Calculated properties

- sodium thallium selenide NaTlSe2 in P-6m2, No. 187: DFT-PBEsol (remark: without LO-TO splitting) top zone-centre optical mode 196 cm^-1
- ZnCd4STe4 in R3m, No. 160, -1.5% biaxial strain in (11-20), no Poisson relaxation: Stillinger-Weber (force field) (remark: without LO-TO splitting) top zone-centre optical mode 346 cm^-1
- intermetallic ScNb2Zn in P4/mmm, No. 123: PET-OMat-S (machine-learned potential) (remark: without LO-TO splitting) top zone-centre optical mode 242 cm^-1
- zirconium titanium copper selenide Zr3Ti3CuSe2 in P-62m, No. 189: DFT-PBEsol (remark: without LO-TO splitting) top zone-centre optical mode 276 cm^-1
- LaPdGe2Si in I4mm, +2% biaxial strain in the (100) plane: DFT-PBEsol (remark: without LO-TO splitting) top zone-centre optical mode 335 cm^-1
- rhodium antimonide RhSb in P6_3/mmc, No. 194: DFT-PBEsol (remark: without LO-TO splitting) top zone-centre optical mode 243 cm^-1
- SiGeO4 in P1, No. 1, P = 2 GPa: rigid-ion Morse (force field) (remark: without LO-TO splitting) top zone-centre optical mode 1058 cm^-1
- HfSiO4 in I41/amd, -2% uniaxial strain along [110]: DFT-PBEsol (remark: without LO-TO splitting) top zone-centre optical mode 1012 cm^-1 [experimental value: unstrained HfSiO4 (I41/amd): highest zone-centre phonon = 1022 cm⁻¹ (powder, Raman spectroscopy)]
- intermetallic SrCaPd2Ga2 in P-3m1, No. 164, at the lattice parameters of SrCaAu2Ga2: MACE-MPA-0 (machine-learned potential) (remark: without LO-TO splitting) top zone-centre optical mode 165 cm^-1
- MgScTiCSn in Pmmm, No. 47: DFT-HSE06 (remark: without LO-TO splitting) top zone-centre optical mode 608 cm^-1
- Sn3S2Se4 in P-3m1, on the lattice of Zr3S2Se4: r2SCAN+rVV10 (remark: without LO-TO splitting) top zone-centre optical mode 337 cm^-1
- Zn7S6Se in R3m: PET-OMAD-S+D3(BJ) (machine-learned potential) (remark: without LO-TO splitting) top zone-centre optical mode 351 cm^-1